Computed values

compound; symmetry; system; theory; remark; result; expt.
ordered LaPtSb0.5As0.5; C2/m; -; DFT (PBEsol); -; "DOS near EF (about ±0.4 eV) 0.396 states/eV per atom; shear modulus (VRH average) 39.32 GPa; Young's modulus (Voigt–Reuss–Hill average) 104.6 GPa; frequency of the highest optical mode at Γ in the computed cell 218.2 cm^-1; Voigt-Reuss-Hill Poisson ratio ν_VRH 0.330; polycrystalline P-wave velocity 3.878 km/s"; -
KTl2TaO4; Cm; -1% biaxial strain in the (001) plane; r2SCAN meta-GGA; -; "lattice parameter a 10.43 angstrom; b-axis lattice constant 6.297 angstrom; c-axis length 5.974 angstrom; crystal density 6.867 g cm⁻³; mean nearest-neighbour distance 2.099 angstrom; shortest bond length from K to its first coordination sphere 2.619 angstrom"; -
Li3TaO4; C2/m; -2% biaxial strain in the (001) plane; r2SCAN meta-GGA; -; "longest O bond length in the first coordination shell 2.284 angstrom; lattice strain perpendicular to the (001) planes 0.978 %"; -
cubic SrF2; Fm-3m; -; PET-MAD-S 1.6 (machine-learned potential); -; volume per atom 16.2 Å^3/atom; volume 16.26 Å³/atom (diffraction)
ordered Na0.5Li0.5AlO2; R-3m; 1 + 1 superlattice; PET-MAD-S 1.6 (machine-learned potential); -; K0 145 GPa; -
AgBSiO4; I-4; -; RPA@r2SCAN; -; ΔEf -2.26 eV atom⁻¹; -
ZrSe3; P2_1/m; -1.5% biaxial strain in the (001) plane; r2SCAN+D3(BJ); -; "energy relative to the unstrained structure 4.487 meV atom⁻¹; average in-plane stress (σxx + σyy)/2 (tensile > 0) -2.048 GPa"; -
SnGe2; P-3m1; -1% biaxial strain in the (0001) plane; r2SCAN+SOC; -; volume per atom 26.4 Å^3/atom; -
LaRuBiO6; P312; -; MACE-MPA-0 (machine-learned potential); -; "elastic modulus C44 38.39 GPa; Voigt-Reuss-Hill Poisson ratio ν_VRH 0.359; polycrystalline P-wave velocity 4.769 km/s; aggregate shear-wave velocity VS 2.239 km/s; Debye temperature (elastic) 303.3 K"; -
Al2ScPd2; C2/m; -; WC; -; ΔEf -0.81 eV atom⁻¹; -
Ag2GeS2Te; Cmc2_1; +4.5% shear strain between [010] and [001]; HSE06 hybrid DFT; -; lowest q = 0 optical phonon frequency ν_opt (minus sign if imaginary) 29.44 cm^-1; -
In2Ga2AlAs5; I-4m2; -0.8% biaxial strain in the (001) plane; WC; -; theoretical bandgap 0.29 eV; -
Ag2ZnGeTe4; I-42m; -; PET-OMat-S (machine-learned potential); -; K0 39 GPa; -
Zr6Si2Al; P-62m; -; DFT (PBEsol); -; "lowest q = 0 optical phonon frequency ν_opt (minus sign if imaginary) 102.8 cm^-1; phonon contribution to the basal-plane electrical resistivity at room temperature 176.4 uOhm cm; phonon-limited resistivity along the c axis at room temperature 60.10 uOhm cm; EPC constant λ 0.920; electronic mean free path at room temperature 1.684 nm"; -
RbZnAuS2; Cmme; -; r2SCAN+SOC; -; average electron effective mass 0.43 mₑ; -
AgRb2GaF6; P-3m1; -; DFT (PBEsol); -; "shear modulus (VRH average) 8.80 GPa; Young's modulus (Voigt–Reuss–Hill average) 22.49 GPa; elastic modulus C11 29.80 GPa; elastic modulus C12 9.56 GPa; elastic modulus C13 2.78 GPa"; -
SnV3CGe3; P3m1; on the lattice of SnSi3CGe3; r2SCAN meta-GGA; -; "mean nearest-neighbour distance 2.239 angstrom; avg. 1NN shell distance (V site) 2.340 angstrom"; -
ordered Cs0.5Li0.5CuBr2; I222; +1% uniaxial strain along [100]; PBEsol+D3(BJ); -; theoretical bandgap 2.18 eV; -
W2IrRh5; Amm2; -; DFT-LDA; -; theoretical bandgap 0.00 eV; -
MgSc2GeO6; R3; -; DFT (PBEsol); -; "shear modulus (VRH average) 84.26 GPa; Young's modulus (Voigt–Reuss–Hill average) 216.3 GPa; elastic modulus C11 314.5 GPa; elastic modulus C12 147.4 GPa; elastic modulus C13 93.91 GPa"; -
SrNiF6; R-3m; -3% biaxial strain in the (11-20) plane; r2SCAN meta-GGA; without LO-TO splitting; top zone-centre optical mode 657 cm^-1; -
Hf3S2Se2Te2; P3m1; -; DFT-LDA; -; DOS near EF (about ±0.2 eV) 0.250 states/eV per atom; -
CuAu-I ordered In0.5Ga0.5As; -; -; PET-OMat-S+D3(BJ) (machine-learned potential); without LO-TO splitting; top zone-centre optical mode 239 cm^-1; -
HfFeNiSi2; I-4m2; -; HSE06 hybrid DFT; without LO-TO splitting; top zone-centre optical mode 536 cm^-1; -
ordered HgS0.5Se0.5; P6_3mc; -; r2SCAN meta-GGA; -; lowest q = 0 optical phonon frequency ν_opt (minus sign if imaginary) 17.03 cm^-1; -
IrPtGe; F-43m; -; optB86b-vdW; -; "DOS near EF (about ±0.2 eV) 0.330 states/eV per atom; average Fermi velocity 9.439 10⁵ m/s"; -
CdI2-type HfSe2; -; at 3 GPa; r2SCAN+D3(BJ); -; ΔV/V -7.066 %; -
Bi3SbSi2O10; P1; -; DFT (PBEsol); -; "crystal density 7.285 g cm⁻³; mean nearest-neighbour distance 1.882 angstrom; lattice parameter a 5.320 angstrom; b-axis lattice constant 5.446 angstrom; c-axis length 8.054 angstrom; average distance between Bi and its 6 nearest neighbours 2.369 angstrom"; -
K3NaH2O2Cl2; Pm; -; r2SCAN meta-GGA; -; "crystal density 2.063 g cm⁻³; mean nearest-neighbour distance 1.992 angstrom; lattice parameter a 6.283 angstrom; b-axis lattice constant 4.041 angstrom; c-axis length 8.074 angstrom; lattice parameter β (conventional cell) 105.7 °"; -
InGaV2O8; C2/m; -; WC; doubtful: it includes the strain energy of another functional's geometry; ΔEf -2.25 eV atom⁻¹; -
Hf2InN; P6_3/mmc; -; AM05; -; DOS near EF (about ±0.2 eV) 0.356 states/eV per atom; -
LaIrGe2Sn; I4mm; -; DFT-LDA; -; volume per atom 20.8 Å^3/atom; -